Calculated properties

With rev-vdW-DF2, we obtain for BBaNaO3 [C2/m, No. 12] a volume per atom of 13.5 Å³ per atom. When it is measured, the volume is 13.52 Å³/atom (296 K, diffraction).
With r2SCANh, we obtain for B-Nb2O5 [C2/c] a volume per atom of 12.0 Å³ per atom. Experiment gives it a volume of 11.91 Å³/atom (diffraction).
Calculations on I3LiSn [Cmc21, No. 36] with HSE06+D3 yield a volume per atom of 34.2 Å³ per atom.
Calculations on Fe5Ge [P-3m1] with r2SCAN meta-GGA yield a volume per atom of 11.9 Å³ per atom.
With r2SCAN+rVV10, we obtain for Al2BiNdO6 [R3, No. 146] a volume per atom of 10.7 Å³ per atom.
With r2SCAN meta-GGA, we obtain for CsCu4Se3 [P4/mmm] a volume per atom of 21.0 Å³ per atom.
Calculations on CaGeLi2O4 [I-42m, No. 121] with HSE06 hybrid DFT yield a volume per atom of 10.9 Å³ per atom. When CaGeLi2O4 (I-42m) is measured, the volume is 10.89 Å³/atom (diffraction).
With r2SCAN+U, we obtain for Ni2GaSbO6 [R3] a volume per atom of 10.3 Å³ per atom.